First-principles data

compound & space group & system & theory & volume [Å³/atom] & experimental value \\
\hline
As1 Ga4 N1 P2 & Amm2 & at 8 GPa & GFN1-xTB (tight binding) & 18.6 & - \\
Sb (elemental antimony) & Im$\bar{3}$m & - & SCAN & 26.3 & Sb (R-3m): volume 30.20 Å³/atom (diffraction) \\
wurtzite-derived zinc silicon nitride & - & - & PET-MAD-S 1.6 (machine-learned potential) & 10.3 & - \\
C2 Si1 Ti1 & P3m1 & - & PET-OMAD-S (machine-learned potential) & 11.6 & - \\
PbSi5N8 & Pm & - & PET-OMat-S (machine-learned potential) & 11.6 & - \\
Al1 O6 Y3 & Cm & - & PBE & 13.4 & - \\
fcc Fe & Fm-3m & - & PET-OMat-S (machine-learned potential) & 10.3 & volume 11.89 Å³/atom (diffraction) \\
Cu1 Ti1 & P$\bar{6}$m2 & - & SevenNet-l3i5 (machine-learned potential) & 14.9 & Cu1 Ti1 (P4/mmm): volume 14.08 Å³/atom (diffraction) \\
Al3 As1 N2 & Imm2 & - & PBEsol & 13.4 & - \\
C4 Cr3 Nb3 & P4mm & at 2.5 GPa & PET-OMat-S (machine-learned potential) & 11.5 & - \\
Nb1 O8 Ti2 W1 & Pm & +2.4% biaxial strain in the (100) plane & PET-OMat-S (machine-learned potential) & 11.7 & - \\
Cd3 S1 Se2 & Imm2 & - & LDA & 26.3 & - \\
Au1 Cu1 Sn2 & Imm2 & -1% uniaxial strain along [010] & PBEsol & 20.4 & - \\
Ag1 Cd1 Ga1 Pt1 & F$\bar{4}$3m & - & MACE-MPA-0 (machine-learned potential) & 17.4 & - \\
rutile MoO2 & P42/mnm & - & MACE-MPA-0 (machine-learned potential) & 12.2 & volume 11.02 Å³/atom (diffraction) \\
Cu1 O2 Sn1 & P4mm & - & r2SCAN+D3(BJ) & 15.9 & - \\
CdHgTe2 & R3m & +3% uniaxial strain along [0001] & PBE & 37.5 & - \\
TiSiO$_{4}$ (titanium orthosilicate) & I$\bar{4}$ & - & rigid-ion Morse (force field) & 20.0 & - \\
Hg1 Pb2 Se3 & P$\bar{3}$m1 & - & PET-MAD-S 1.6 (machine-learned potential) & 27.5 & - \\
Nb2SSe3 & P-6m2 & +1% biaxial strain in the (0001) plane & GFN1-xTB (tight binding) & 17.4 & - \\
Al1 Ga2 In3 N6 & Cm & at 12 GPa & rev-vdW-DF2 & 12.7 & - \\
Ge1 Pt2 Si1 Ti2 & P$\bar{4}$m2 & +0.75% biaxial strain in the (001) plane & PET-OMat-S (machine-learned potential) & 17.6 & - \\
α-quartz SiO2 & P3121 & - & PBE+D3(BJ) & 12.6 & volume 12.58 Å³/atom (298 K, diffraction) \\
Nb1 O6 Sn1 Sr1 Ti1 & F$\bar{4}$3m & -1.5% biaxial strain in the (001) plane & PBE & 12.6 & - \\
As1 H1 Mg2 & P4/mmm & - & PET-OMAD-S (machine-learned potential) & 16.0 & - \\
Fe1 Ni4 Pd2 Pt1 & P4mm & - & MACE-MPA-0 (machine-learned potential) & 12.9 & - \\
Re1 S1 Se1 & P$\bar{3}$m1 & - & r2SCAN+D3(BJ) & 18.7 & - \\
SnSi7C8 & P3m1 & -1.6% biaxial strain in the (0001) plane & PET-OMAD-S (machine-learned potential) & 10.7 & - \\
O2 Sn1 Zn1 & P4/nmm & - & rVV10 & 15.7 & - \\
wurtzite magnesium telluride & - & - & PET-OMAD-S (machine-learned potential) & 33.3 & volume 32.42 Å³/atom (diffraction) \\
Ge3 Se8 Sn1 & P$\bar{4}$ & - & PBEsol & 27.7 & - \\
β-Ge3N4 & P63/m & started as P63/m & PBEsol & 12.4 & - \\